DFT results

Crystal	Space group	Case	Functional	Remark	Result	measured
La4Y4BiSb3	I4mm	-	PBEsol	-	density of states within about 0.4 eV of the Fermi level 1.133 states/eV per atom; highest zone-centre vibration of the computed cell 177.6 cm⁻¹; energy of mixing from LaYBi and LaYSb in the P4/nmm structure 1.185 meV/atom	-
cubic SiAsN	P213	-	r²SCAN	-	electron effective mass 0.29 m_e	-
GaAl2N3	Immm	-	HSE06+BSE	-	refractive index at 589 nm with excitons 2.440	GaAl2N3 (alloy, P63mc): refractive index 2.211 (film, along c, prism coupling at 632.8 nm)
hexagonal WZrTiN3	P-6	-	MACE-MPA-0 (machine-learned potential)	-	formation energy -1.04 eV/atom	-
hexagonal InNi2Mg	P63/mmc	-	r²SCAN+rVV10	-	formation energy -0.14 eV/atom	-
tetragonal PbAg2MgSe4	I-42m	-	PBEsol	-	elastic constant C33 58.33 GPa; elastic constant C44 17.48 GPa; Poisson's ratio (Hill average) 0.397; longitudinal speed of sound in a polycrystal 3.338 km/s; transverse speed of sound in a polycrystal 1.382 km/s; elastic Debye temperature 154.3 K	-
Mg2Bi2S4BrCl	Cm	-	r²SCAN	-	formation energy -1.18 eV/atom	-
CdO	Fm-3m	-1.6% uniaxial strain along [001]	PBEsol	without LO-TO splitting	highest zone-center phonon 298 cm-1	unstrained CdO (rocksalt, Fm-3m): highest zone-centre phonon 262 cm⁻¹ (infrared measurements)
hexagonal Ga3Ag2Ca	P6/mmm	at the lattice parameters of CaPd2Ga3	r²SCAN	-	density of states within about 0.2 eV of the Fermi level 0.226 states/eV per atom; Drude plasma energy (mean over directions) 6.350 eV; Drude plasma energy (in the basal plane) 6.368 eV; Drude plasma energy (along c) 6.315 eV; resistivity times mean free path, ρλ (mean over directions) 13.37 10⁻¹⁶ Ω m²; resistivity times mean free path, ρλ (in the basal plane) 13.22 10⁻¹⁶ Ω m²	-
monoclinic Zr2PSe2	C2/m	-	rVV10	-	density of states within about 0.4 eV of the Fermi level 0.340 states/eV per atom; highest zone-centre vibration of the computed cell 353.4 cm⁻¹	-
trigonal Sr3N2 (tristrontium dinitride)	P-3m1	-	optB88-vdW	-	theoretical band gap 0.00 eV	-
Hg3S2Se	R3m	-	SOGGA11-X	-	theoretical band gap 1.69 eV	-
tetragonal Ni2RuPtSi2	P4mm	-	HSE06	-	formation energy -0.63 eV/atom	-
K4IBrCl2F4	Amm2	-3% biaxial strain in the (001) plane	rev-vdW-DF2	-	volume 23.4 Å³/atom	-
Zr3HfAl8	P3m1	-	PBEsol	-	elastic constant C33 233.9 GPa; elastic constant C44 89.27 GPa; Poisson's ratio (Hill average) 0.191; longitudinal speed of sound in a polycrystal 6.781 km/s; transverse speed of sound in a polycrystal 4.191 km/s; elastic Debye temperature 532.9 K	-
ScNbP2	R-3m	on the lattice of ScZrP2	r²SCAN	-	density of states within about 0.2 eV of the Fermi level 0.418 states/eV per atom; mean Fermi velocity 4.564 10⁵ m/s	-